r2SCAN meta-GGA gives Co7GeN [F-43m] a shear elastic modulus of 96 GPa and an E-modulus of 253 GPa.
r2SCAN meta-GGA predicts that orthorhombic CaAcGe3 [Cmcm] has a shear elastic modulus of 30 GPa and an E-modulus of 78 GPa.
DFT (PBEsol) gives tetragonal V3Si [P4_2/n] a shear elastic modulus of 62 GPa and an E-modulus of 167 GPa. When V3Si (Pm-3n) is measured, the Young's modulus is 213 GPa (ultrasonic).
r2SCAN+rVV10 predicts that rhombohedral GaAlS3 [R3m] has a shear elastic modulus of 28 GPa and an E-modulus of 71 GPa.
r2SCAN meta-GGA predicts that Cu3Au-type MnNi3 has a shear elastic modulus of 100 GPa and an E-modulus of 254 GPa.
r2SCAN+rVV10 predicts that tetragonal CsGe4BSe10 [I-4] has a shear elastic modulus of 8 GPa and an E-modulus of 21 GPa.
r2SCAN meta-GGA predicts that hexagonal ScNiAl [P-62m] has a shear elastic modulus of 37 GPa and an E-modulus of 99 GPa.
r2SCAN meta-GGA gives orthorhombic NbNiP [Pnma] a shear elastic modulus of 105 GPa and an E-modulus of 274 GPa.
r2SCAN+rVV10 gives trigonal HgTe2 [P3_221] a shear elastic modulus of 14 GPa and an E-modulus of 34 GPa.
r2SCAN meta-GGA gives orthorhombic Rb2TiO3 [Cmce] a shear elastic modulus of 17 GPa and an E-modulus of 43 GPa.
r2SCAN meta-GGA predicts that hexagonal Ba3(BO3)P [P6_3/mmc] has a shear elastic modulus of 30 GPa and an E-modulus of 75 GPa.
r2SCAN meta-GGA gives monoclinic TaIO5 [Pm] a shear elastic modulus of 41 GPa and an E-modulus of 107 GPa.
r2SCAN meta-GGA predicts that hexagonal Mg6HgIn [P-6m2] has a shear elastic modulus of 20 GPa and an E-modulus of 54 GPa.
r2SCAN meta-GGA gives Ir3GeSi2 [Pnma] a shear elastic modulus of 94 GPa and an E-modulus of 246 GPa.
r2SCAN meta-GGA gives monoclinic Ag2MgHfO4 [C2/c] a shear elastic modulus of 38 GPa and an E-modulus of 104 GPa.
r2SCAN meta-GGA gives Gd2YAl3Si2O10N2 [I41/a] a shear elastic modulus of 114 GPa and an E-modulus of 286 GPa.
r2SCAN+U predicts that andradite garnet Ca3Fe2Si3O12 has a shear elastic modulus of 88 GPa and an E-modulus of 222 GPa. Experimentally, Ca3Fe2Si3O12 (Ia-3d) has a shear modulus of 90 GPa (andradite garnet).
r2SCAN meta-GGA gives RhBO3 [P-62c] a shear elastic modulus of 82 GPa and an E-modulus of 213 GPa.
r2SCAN meta-GGA predicts that BeAl2Si34C36 [Cm] has a shear elastic modulus of 194 GPa and an E-modulus of 450 GPa.
r2SCAN meta-GGA predicts that rhombohedral Ti3VC4 [R-3m] has a shear elastic modulus of 208 GPa and an E-modulus of 499 GPa.
r2SCAN+rVV10 predicts that rhombohedral K3H(CO3) [R-3c] has a shear elastic modulus of 12 GPa and an E-modulus of 31 GPa.
r2SCAN+U gives triclinic MgFe2O3 [P-1] a shear elastic modulus of 84 GPa and an E-modulus of 217 GPa.
r2SCAN meta-GGA gives orthorhombic KMoO3 [Cmcm] a shear elastic modulus of 57 GPa and an E-modulus of 145 GPa.
r2SCAN meta-GGA gives HfTi3Ir4 [I4/mmm] a shear elastic modulus of 86 GPa and an E-modulus of 231 GPa.